Simulation summary

r²SCAN predicts that Y2Ca3Te2SeS2 (#160) has a shear modulus of 37 GPa and a Young's modulus of 93 GPa.
r2SCAN+rVV10 predicts that P2S3 (C2) has a density of 2.27 g/cm³ and a cohesive energy of 3.44 eV/atom.
HSE06+D3 gives AgGaP2Se6 (P-31c) a volume of 22.3 Å³ per atom. In experiments on AgGaP2Se6 (P-31c), the volume is 23.44 Å³/atom (diffraction).
r²SCAN gives the (110) surface of chalcopyrite CdGeP2 (I-42d) an ionization potential of 5.60 eV.